DFT results

* trirutile-type TiLi2F6: PBEsol mean atomic volume 10.6 Å³/atom [experiment: volume = 10.64 Å³/atom (diffraction)]
* WC-type NbN: PBEsol mean atomic volume 10.8 Å³/atom [experiment: volume = 10.44 Å³/atom (diffraction)]
* ordered Hg0.5Cd0.5Se [P3m1]: SevenNet-0+D3(BJ) (machine-learned potential) mean atomic volume 29.2 Å³/atom
* HgMgSeTe [R3m]: PBE mean atomic volume 31.9 Å³/atom
* α′-Ga2S3 [Cc]: PBE+D3(BJ) mean atomic volume 21.3 Å³/atom [experiment: volume = 21.34 Å³/atom (294 K, diffraction)]
* hcp Re [P63/mmc]: PET-MAD-S 1.6 (machine-learned potential) mean atomic volume 14.7 Å³/atom [experiment: volume = 14.71 Å³/atom (diffraction)]
* rock-salt YN [Fm-3m]: r2SCAN+SOC mean atomic volume 14.7 Å³/atom [experiment: volume = 14.50 Å³/atom (diffraction)]
* BN [Fmm2]: LDA mean atomic volume 8.6 Å³/atom [experiment: BN (F-43m): volume = 5.91 Å³/atom (diffraction)]